Formula	Space group	Case	Theory	V/N [Å^3/atom]	measured
2H-silicon carbide	P6_3mc, No. 186	under 5 GPa pressure	SevenNet-0 (machine-learned potential)	10.3	SiC (P63mc) at ambient pressure: volume 10.34 Å³/atom (diffraction)
MnFePtCo	Pmmm, No. 47	(100) in-plane biaxial strain of +1%	PET-OMat-S (machine-learned potential)	11.7	-
hexagonal gallium nitride	-	-	LAK	11.8	volume 11.52 Å³/atom (diffraction)
GeSi4C4Sn	P3m1, No. 156	-	r2SCAN	13.2	-
cubic rubidium lead trichloride	-	under 1 GPa pressure	r2SCAN	34.7	-
SnGeO3	C2/m, No. 12	(001) in-plane biaxial strain of -1.5%	r2SCAN+rVV10	13.4	-
TiMoN	P3m1	-	PBEsol	12.0	-
Sb4S3Se3	P2/m, No. 10	-	PBE+D3(BJ)	25.7	-
In4Te2SeS	P3m1, No. 156	(0001) in-plane biaxial strain of +1.5%	PBE+D3(BJ)	32.1	-
GeHfCSn	P3m1, No. 156	-	rev-vdW-DF2	20.0	-
rubidium fluoride	F-43m, No. 216	-	r2SCAN	29.6	RbF (Fm-3m): volume 22.43 Å³/atom (diffraction)
Nd2VCrO6	P4/mmm, No. 123	under 8 GPa pressure	PBE	11.1	-
Y3Pd4	R-3	-	PET-MAD-S 1.6 (machine-learned potential)	20.7	-
CsRbBr2	P-3m1, No. 164	-	r2SCAN	45.0	-
Pt2Pd2GeSi3	Pm	-2.4% uniaxial strain along [100]	r2SCAN	15.2	-
simple cubic bismuth	Pm-3m, No. 221	-	LDA	32.6	Bi (R-3m): volume 35.38 Å³/atom (diffraction)
Y2AlN3	I4/mmm, No. 139	-	PBEsol	12.8	-
SrCuSb	P6_3/mmc, No. 194	-	PET-MAD-S 1.6 (machine-learned potential)	26.1	-
spinel magnesium gallate	Fd-3m, No. 227	-	PBEsol	10.4	-
PbZnSe2	Cm, No. 8	-	rev-vdW-DF2	27.8	-
Cs2NiAuF6	Fm-3m, No. 225	-	PBE	17.0	-
Ti4FeS8	C2/m, No. 12	under 2.5 GPa pressure	CHGNet 0.3.0 (machine-learned potential)	16.4	Ti4FeS8 (C2/m) at ambient pressure: volume 17.82 Å³/atom (diffraction)
ScInN2	R-3m, No. 166	(0001) in-plane biaxial strain of +3.6%	PBE	13.1	-
Na2CaSe2	Ibam	-	PBEsol	29.6	-